First-principles data

FeNi [Pm-3m]
functional: SevenNet-0 (machine-learned potential)
volume: 11.5 Å³/atom
expt.: FeNi (P4/mmm): volume = 11.49 Å³/atom (diffraction)

Ti$_{4}$HfC$_{2}$N$_{3}$ [R3m], (0001)-plane biaxial strain: +0.5%
functional: GFN1-xTB (tight binding)
volume: 9.8 Å³/atom

beta-tin Si [I41/amd]
functional: MACE-MPA-0 (machine-learned potential)
volume: 15.2 Å³/atom
expt.: Si (Fd-3m): volume = 20.02 Å³/atom (diffraction)

Ni$_{2}$Co$_{2}$WSi$_{7}$ [R3m], (0001)-plane biaxial strain: -0.5%
functional: PBEsol
volume: 13.0 Å³/atom

SiO2 [P6222]
functional: PBE
volume: 14.0 Å³/atom
expt.: volume = 13.23 Å³/atom (diffraction)

SnBrI [P3m1]
functional: rev-vdW-DF2
volume: 37.2 Å³/atom

PbGeC14 [Imm2]
functional: PBE
volume: 8.2 Å³/atom

AgCdPO$_{4}$ [Cmcm], (001)-plane biaxial strain: -1.5%
functional: PBEsol
volume: 12.2 Å³/atom

HfGeSi$_{4}$N$_{8}$ [I$\bar{4}$], uniaxial [001] strain of +1.5%
functional: GFN1-xTB (tight binding)
volume: 11.4 Å³/atom

Sn$_{2}$Ge$_{2}$SSe$_{3}$ [Pm]
functional: rVV10
volume: 26.2 Å³/atom

Al$_{2}$GaAs$_{3}$ [Cmcm], at 6 GPa
functional: AM05
volume: 20.5 Å³/atom

ordered GaSe$_{0.75}$S$_{0.25}$ [P3m1], (0001)-plane biaxial strain: -4.5%
functional: r2SCAN+D3(BJ)
volume: 22.1 Å³/atom

Ni$_{6}$PtFe [P4/mmm]
functional: PBE
volume: 11.7 Å³/atom

BiSbSTe2 [R3m], +2% biaxial strain in the (0001) plane
functional: r2SCAN+D4
volume: 31.2 Å³/atom

PdPbS$_{2}$ [Imma]
functional: PW91
volume: 23.0 Å³/atom

Zn$_{4}$Ir$_{2}$Gd$_{5}$ [Pbam]
functional: PBE+U
volume: 22.7 Å³/atom